| Crystal | Symmetry | Case | observed | Functional | Remark | Result |
|---|---|---|---|---|---|---|
| ZrSn2S5Se | P3m1 | As substituting for S (site 2 of 5), 5% As | - | PBE+D3(BJ) | - | lattice constant a 3.683 Å; length of lattice vector c 17.61 Å; average distance from the impurity site to the 3 nearest atoms 2.733 Å; volumetric strain based on volume per atom 0.749 % |
| Ba2LaNbO6 | C2/m | Ti substituting for La, 1 in 4 | - | PBEsol | - | lattice constant a 10.46 Å; b lattice parameter 5.981 Å; length of lattice vector c 6.013 Å; average distance from the impurity site to the 6 nearest atoms 2.078 Å; volumetric strain based on volume per atom -2.663 % |
| ordered Sn1.5GeSi0.5N4 | Imm2, #44 | Al(Ge), substituted fraction x = 1/4 | - | r2SCAN | - | lattice constant a 6.043 Å; b lattice parameter 6.104 Å; length of lattice vector c 8.548 Å; average distance from the impurity site to the 6 nearest atoms 2.061 Å; volumetric strain based on volume per atom -0.372 % |
| B1 AgCl | - | - | a = 5.55 Å (298 K) | PBEsol | - | lattice constant a 5.444 Å |
| Ti5Sn3 | P63/mcm, #193 | - | a = 8.04, c = 5.45 Å (D8_8) | PBEsol | - | lattice constant a 7.978 Å; length of lattice vector c 5.373 Å |
| ordered Sn0.2Si0.3Ge0.5 | C2, #5 | - | - | r2SCAN | - | lattice constant a 12.85 Å; b lattice parameter 5.770 Å; length of lattice vector c 9.087 Å; interaxial angle β in the conventional cell 134.7 ° |
| Ag2F | P-3m1 | - | a = 2.989 Å (anti-CdI2 type) | LDA | - | lattice constant a 2.889 Å; length of lattice vector c 5.685 Å |
| Si | I41/amd, #141 | -0.8% biaxial strain in the (001) plane | - | PBEsol | - | lattice constant a 3.822 Å; length of lattice vector c 5.460 Å |
| CSi3 | P3m1 | - | - | r2SCAN | - | lattice constant a 3.405 Å; length of lattice vector c 5.864 Å |
| ordered In0.4Al0.6P0.4As0.6 | R3m, #160 | - | - | PBEsol | - | lattice constant a 4.071 Å; length of lattice vector c 49.87 Å |
| AlB2-type MnB2 | P6/mmm | - | a = 3.008 Å (C32) | PBE | - | lattice constant a 2.999 Å; length of lattice vector c 2.952 Å |
| alpha-BeI2 | Ibam | - | a = 6.025, b = 11.316, c = 6.035 Å (diffraction, on the paper's own axes) | PBE+D3(BJ) | - | lattice constant a 5.919 Å; b lattice parameter 11.25 Å; length of lattice vector c 5.958 Å |
| ordered Ba0.5Sr0.5HfO3 | Cmmm, #65 | Fe(Hf), with 12.5% iron | - | r2SCAN | doubtful | lattice constant a 8.163 Å; b lattice parameter 8.259 Å; length of lattice vector c 4.140 Å; average distance from the impurity site to the 6 nearest atoms 1.984 Å; volumetric strain based on volume per atom -1.861 % |
| B6P | R-3m, #166 | Si(P), substituted fraction x = 1/4 | - | r2SCAN | - | lattice constant a 5.996 Å; length of lattice vector c 11.93 Å; average distance from the impurity site to the 3 nearest atoms 1.972 Å; volumetric strain based on volume per atom 1.417 % |
| Y3ScO6 | R3 | La substituting for Y (site 2 of 3), 1 in 9 | - | PBE | - | lattice constant a 5.736 Å; length of lattice vector c 14.90 Å; average distance from the impurity site to the 6 nearest atoms 2.442 Å; volumetric strain based on volume per atom 1.262 % |
| TiW2 | Cmmm | - | - | PBE | - | lattice constant a 3.172 Å; b lattice parameter 13.47 Å; length of lattice vector c 4.523 Å; density 14.28 g cm⁻³; mean NN distance 2.707 Å; minimum interatomic distance 2.690 Å |
| TaNbC2 | P-6m2 | S substituting for C (next to 3 Nb and 2 Ta), 1 in 16 | - | PBE | - | lattice constant a 3.741 Å; length of lattice vector c 4.469 Å; average distance from the impurity site to the 5 nearest atoms 2.357 Å; volumetric strain based on volume per atom 2.590 % |
| ordered Sn0.5Ge1.5SiN4 | Pm, #6 | B(Ge) (site 1 of 3), substituted fraction x = 1/6 | - | PBEsol | - | lattice constant a 7.827 Å; b lattice parameter 3.032 Å; length of lattice vector c 7.983 Å; average distance from the impurity site to the 4 nearest atoms 1.588 Å; volumetric strain based on volume per atom -3.797 % |
| Ti3Cr3Al2C4 | P3m1 | - | - | PBE | - | lattice constant a 2.997 Å; length of lattice vector c 17.86 Å |
| VSnSe4 | P2/m, #10 | - | - | PBE+D3(BJ) | - | lattice constant a 5.684 Å; b lattice parameter 3.559 Å; length of lattice vector c 6.646 Å; density 5.999 g cm⁻³; mean NN distance 2.539 Å; interaxial angle β in the conventional cell 91.74 ° |
| AcN | P63mc, #186 | Hf(Ac), substituted fraction x = 1/18 | - | r2SCAN | - | lattice constant a 4.222 Å; length of lattice vector c 6.284 Å; average distance from the impurity site to the 4 nearest atoms 2.103 Å; volumetric strain based on volume per atom -2.797 % |
| ZnSiO3 | C2/m | N substituting for O (next to 2 Si and 1 Zn), 1 in 18 | - | PBE | - | lattice constant a 11.03 Å; b lattice parameter 2.816 Å; length of lattice vector c 7.611 Å; average distance from the impurity site to the 3 nearest atoms 1.869 Å; volumetric strain based on volume per atom 0.364 % |
| LaPt2Si2 | P4/nmm, #129 | Pd(Pt) (4-fold site), with 12.5% palladium | - | PBE | - | lattice constant a 4.321 Å; length of lattice vector c 9.895 Å; average distance from the impurity site to the 4 nearest atoms 2.539 Å; volumetric strain based on volume per atom 0.033 % |
| Pt2PBr | R3m, #160 | - | - | PBE+D3(BJ) | - | lattice constant a 3.789 Å; length of lattice vector c 19.05 Å; density 10.54 g cm⁻³; mean NN distance 2.457 Å; average layer-to-layer distance 6.350 Å |
| PdAu | R-3m, #166 | - | - | PBE | - | lattice constant a 2.872 Å; length of lattice vector c 13.95 Å; density 15.17 g cm⁻³; mean NN distance 2.856 Å; minimum interatomic distance 2.856 Å |
| AgTlTe | Pnma, #62 | - | a = 8.754, b = 4.854, c = 7.75 Å (diffraction, on the paper's own axes) | r2SCAN | - | lattice constant a 8.782 Å; b lattice parameter 4.912 Å; length of lattice vector c 7.930 Å; density 8.540 g cm⁻³; mean NN distance 2.999 Å; minimum interatomic distance 2.815 Å |
| TiTaAg3Al3 | Pmm2, #25 | - | - | PBEsol | - | lattice constant a 4.520 Å; b lattice parameter 4.529 Å; length of lattice vector c 6.325 Å |
| GaAs | - | Zn(Ga), substituted fraction x = 1/16 | - | PBE | - | lattice constant a 5.761 Å; average distance from the impurity site to the 4 nearest atoms 2.465 Å; volumetric strain based on volume per atom -0.351 % |
| orthorhombic PtSi | Pnma, #62 | Au(Pt), substituted fraction x = 1/16 | - | PBE | - | lattice constant a 5.673 Å; b lattice parameter 3.652 Å; length of lattice vector c 5.983 Å; average distance from the impurity site to the 10 nearest atoms 2.738 Å; volumetric strain based on volume per atom 0.824 % |
| Si3As2P | - | 2D sheet | - | PBEsol | doubtful: the k-mesh, or the interpolation on it, may be too coarse | lattice constant a 3.648 Å; b lattice parameter 20.68 Å |
| Al2Cu | P-3m1, #164 | - | - | r2SCAN | - | lattice constant a 2.825 Å; length of lattice vector c 6.192 Å |
| B2 TiRu | - | - | a = 3.07 Å (diffraction) | PBE | - | lattice constant a 3.081 Å; density 8.456 g cm⁻³; mean NN distance 2.668 Å; minimum interatomic distance 2.668 Å |